Computed values

HSEsol gives an atomically thin sheet of lead selenide PbSe [Cmcm] (4 layers) a calculated band gap of 1.35 eV. Measurements on bulk PbSe (Fm-3m) find a band gap of 0.27 eV (powder, diffuse reflectance).
PBE+D3(BJ) gives a Sn_Ti center in beta-TiBr3 (1 in 6) a substitution energy of 2.04 eV.
PBEsol gives the (1 0 0) facet of Mn-Fe-Sn compound Mn2FeSn [Ama2] (6.3 Å film) (remark: doubtful) a mean distance to the nearest neighbour of 2.525 Å and a shortest distance between two atoms of 2.412 Å.
r2SCAN predicts that a (0 0 1)-oriented KSbS2 surface [C2/c] (14.6 Å film) has a surface energy of 0.17 J/m2.
HSEsol gives an atomically thin sheet of Sn2S3Se [Pm] (2 layers) a calculated band gap of 1.63 eV.
PBE gives the (11-20) surface of CSi3 [R3m] (10.2 Å film) (remark: doubtful: it includes the strain energy of another functional's geometry) a surface energy of 0.74 J/m2.
LDA gives WMoS3Se [Cm] (remark: doubtful) an electron effective mass of 0.55 m_e.
LDA gives an atomically thin sheet of Janus SnSSe [P3m1] (3 layers) a hole mass (harmonic mean over directions) of 0.442 m_e.
PBE0@PBE predicts that Sr2OS [R-3m] has a calculated band gap of 4.25 eV.
WC gives a (1 1 0)-oriented Sn2SiGe surface [Imm2] (8.3 Å film, hydrogen-capped) an electron affinity of 3.69 eV.
PBEsol predicts that the (1 0 0) facet of Mn-Fe compound MnFe5 [C2/m] (10.2 Å film) has a density of states within about 0.2 eV of the Fermi level of 1.162 states/eV per atom, a spin polarisation near the Fermi level of 30.69 % and a largest spin moment on one atom of 2.450 μB.
PBE gives the (11-20) surface of Co2PBr [P-6m2] (6.5 Å film) a work function of 5.18 eV.
PET-OMat-S (machine-learned potential) predicts that the Ir-Pt-Rh-Co compound IrPtRh4Co6 [P1] has a shear modulus (Hill average) of 94.76 GPa, a Young's modulus (Hill average) of 236.7 GPa, a highest zone-centre vibration of the computed cell of 256.3 cm⁻¹, an energy of mixing from IrRh2Co3 and PtRh2Co3 in the Cm structure of 4.732 meV/atom, a Poisson's ratio (Hill average) of 0.249 and a longitudinal speed of sound in a polycrystal of 4.781 km/s.
PBEsol+D3(BJ) gives a neutral In-on-Al antisite in InAlO3 [P63/mmc] (30-atom cell, from the pure elements) (remark: doubtful: it includes the strain energy of another functional's geometry) a formation energy of 3.96 eV.
revPBE predicts that a (11-20)-oriented wurtzite AlN surface (9.4 Å film) has an ionization potential of 5.72 eV. In experiments on AlN (P63mc), the ionisation energy is 9.5 eV (air-exposed epitaxial film, unchanged after sputter and anneal, synchrotron ARUPS).
LDA predicts that the hafnium zirconium selenide HfZrSe4 [C2/m] (remark: doubtful: it includes the strain energy of another functional's geometry) has a formation energy of -1.33 eV/atom.
PBEsol gives a S_Te⁰ center in HfSTe [P3m1] (27-atom cell) a density of states within about 0.4 eV of the Fermi level of 0.193 states/eV per atom.
LDA predicts that the zinc cadmium telluride Zn3CdTe4 [P-43m] has a birefringence (extraordinary less ordinary index) of 0.000.
PBEsol gives a Sr_i⁰ center in langasite-type Sr3Ga3Si2TaO14 (46-atom cell) a largest shift of a host atom of 1.999 Å.
vdW-DF gives the (0 1 0) facet of W-Mo compound WMo [Cmmm] (8.9 Å film) (remark: doubtful: it includes the strain energy of another functional's geometry) a surface energy of 2.94 J/m2.
PBEsol+D3 predicts that Cs5AgSe2S [Cm] has an electron effective mass of 0.30 m_e.
LDA gives a Cl_C center in niobium chromium aluminum carbide NbCrAlC [P63mc] (1 in 8) a density of states within about 0.4 eV of the Fermi level of 0.599 states/eV per atom.
PBE+D3(BJ) predicts that a sheet of Ga2TeSe [P3m1] (4 layers) has an electron effective mass of 0.13 m_e.
PW91 predicts that a P_C center (next to 3 Si and 1 Ti) in TiSiC2 [R3m] (7.14% P) (remark: doubtful) has a net spin moment of the cell of 0.001 μB and a largest spin moment on one atom of 0.000 μB.